First-principles data

| Formula | Space group | Theory | Remark | Result | lab value |
|---|---|---|---|---|---|
| gamma-Ni₂SiO₄ | - | r²SCAN+U | - | lattice parameter a 8.057 angstrom | a = 8.044 Å (single crystal, 296 K, single-crystal X-ray diffraction at 23 C) |
| zircon-type LuVO₄ | I4₁/amd, #141 | DFT-r2SCAN | - | lattice parameter a 7.016 angstrom; c 6.215 angstrom | a = 7.025, c = 6.235 Å (powder) |
| monoclinic Cu₂GeS₃ | - | r²SCAN0 | - | lattice parameter a 6.426 angstrom; cell parameter along the b axis 11.275 angstrom; c 6.405 angstrom; unit-cell angle β 108.43 degrees | a = 5.3 Å (on the paper's own axes) |
| L12-ordered Fe₃Pt | - | DFT-r2SCAN | - | lattice parameter a 3.749 angstrom | a = 3.75 Å (L12 cubic, 300 K) |
| triclinic BaPd(IO₃)₄ | P1, #1 | PBE0 | - | lattice parameter a 5.957 angstrom; cell parameter along the b axis 7.438 angstrom; c 8.142 angstrom; unit cell angle ∠(b, c) 105.16 degrees; unit-cell angle β 95.08 degrees; angle between the a and b axes 112.54 degrees | - |
| β-Nb₃Br₈ | - | HSE06+D3 | - | lattice parameter a 6.989 angstrom; c 38.203 angstrom | a = 7.08, c = 38.975 Å (diffraction) |
| orthorhombic intermetallic TmAu₃ | Pmmn, #59 | optB86b-vdW | - | lattice parameter a 4.962 angstrom; cell parameter along the b axis 6.051 angstrom; c 5.087 angstrom | a = 5.068, b = 6.03, c = 4.93 Å (diffraction, on the paper's own axes) |
| cubic intermetallic GdIn₃ | Pm-3m, #221 | r²SCAN0 | - | lattice parameter a 4.626 angstrom | a = 4.606 Å (powder, 297 K, X-ray diffraction) |
| B2 ScPt | - | DFT-r2SCAN | - | lattice parameter a 3.285 angstrom | a = 3.27 Å (CsCl type) |
| chalcopyrite CuInS₂ | I-42d, #122 | r²SCANh | - | lattice parameter a 5.517 angstrom; c 11.137 angstrom | a = 5.528, c = 11.08 Å (chalcopyrite, 298 K) |
| K4Nb2S11 | Pca21 | r²SCAN+D3 | - | lattice parameter a 13.090 angstrom; cell parameter along the b axis 7.402 angstrom; c 17.826 angstrom | a = 13.107, b = 7.471, c = 17.966 Å (293 K, diffraction, on the paper's own axes) |
| In6S7 | P21/m | DFT-PBE | - | lattice parameter a 9.252 angstrom; cell parameter along the b axis 3.945 angstrom; c 17.586 angstrom; unit-cell angle β 102.20 degrees | a = 9.09, b = 3.887 Å (crystal structure determination, on the paper's own axes) |
| orthorhombic potassium silver vanadium oxide KAg₁₁V₄O₁₆ | Pbca, #61 | PBE+U | - | lattice parameter a 10.408 angstrom; cell parameter along the b axis 17.406 angstrom; c 10.767 angstrom | - |
| B2 NiGa | Pm-3m, #221 | AM05 | - | lattice parameter a 2.871 angstrom | a = 2.879 Å (β, CsCl type) |
| monoclinic Bi₇O₅F₁₁ | C2, #5 | r²SCAN0 | it relaxed far from the starting structure | lattice parameter a 13.541 angstrom; cell parameter along the b axis 5.510 angstrom; c 9.118 angstrom; unit-cell angle β 95.89 degrees | a = 13.524, b = 5.529, c = 9.189 Å (293 K, powder X-ray diffraction, on the paper's own axes) |
| 1T-VSe₂ | P-3m1, #164 | vdW-DF3-opt2 | - | lattice parameter a 3.328 angstrom; c 6.104 angstrom | a = 3.355, c = 6.108 Å (1T trigonal, powder x-ray diffraction) |
| cubic perovskite KCoF₃ | - | PBE+U | - | lattice parameter a 4.137 angstrom | a = 4.069 Å (perovskite) |
| Pb2NbO2(SeO3)2Cl | P21 | HSE06+D3 | - | lattice parameter a 8.440 angstrom; cell parameter along the b axis 5.384 angstrom; c 10.677 angstrom; unit-cell angle β 111.57 degrees | - |
| skutterudite IrSb₃ | - | DFT-r2SCAN | - | lattice parameter a 9.327 angstrom | a = 9.253 Å |
| MnV2O4 | Fd-3m | DFT-r2SCAN | - | lattice parameter a 8.469 angstrom | a = 8.521 Å (powder XRD) |
| half-Heusler YNiSb | - | PBE0 | - | lattice parameter a 6.316 angstrom | a = 6.312 Å (diffraction) |
| rock-salt NaI | - | r²SCAN+D4 | - | lattice parameter a 6.430 angstrom | a = 6.473 Å |
| Dy3Ga5O12 | Ia-3d | PBE+D3 | - | lattice parameter a 12.331 angstrom | a = 12.306 Å (300 K, diffraction) |
| tetragonal CsPb₂Br₅ | - | LAK | - | lattice parameter a 8.712 angstrom; c 15.224 angstrom | a = 8.493, c = 15.179 Å (layered tetragonal, single crystal, 300 K, single-crystal XRD) |
| scheelite-type PbWO₄ | - | DFT-r2SCAN | - | lattice parameter a 5.482 angstrom; c 12.029 angstrom | a = 5.462, c = 12.048 Å (PbWO4-I, scheelite type) |
| orthorhombic yttrium nickel germanide YNiGe₃ | Cmmm, #65 | r²SCANh | - | lattice parameter a 4.052 angstrom; cell parameter along the b axis 21.446 angstrom; c 4.079 angstrom | a = 4.054, b = 21.52, c = 4.062 Å (orthorhombic SmNiGe3-type, 300 K, Cmmm setting, powder x-ray diffraction with Si reference, on the paper's own axes) |
| fluorite UO₂ | - | BEEF-vdW | - | lattice parameter a 5.457 angstrom | a = 5.469 Å (fluorite type) |
| crocoite (PbCrO₄) | - | HSEsol | - | lattice parameter a 6.735 angstrom; cell parameter along the b axis 7.384 angstrom; c 8.674 angstrom; unit-cell angle β 126.91 degrees | b = 7.434 Å (290 K, time-of-flight neutron powder diffraction, on the paper's own axes) |
| scacchite (MnCl2) | R-3m | revTPSS | - | lattice parameter a 3.669 angstrom; c 22.254 angstrom | a = 3.68 Å |
| HoAu2 | I4/mmm | optB86b-vdW | - | lattice parameter a 3.689 angstrom; c 8.960 angstrom | a = 3.676, c = 8.934 Å (CaC2 type) |
| Nb₂SnC MAX phase | - | RPBE | - | lattice parameter a 3.281 angstrom; c 14.000 angstrom | a = 3.238 Å (powder, X-ray diffraction) |
| monoclinic barium gallium selenide BaGa₄Se₇ | Pc, #7 | DFT-PBE | - | lattice parameter a 7.761 angstrom; cell parameter along the b axis 6.672 angstrom; c 15.063 angstrom; unit-cell angle β 120.88 degrees | a = 7.625, b = 6.511, c = 14.702 Å (X-ray diffraction, on the paper's own axes) |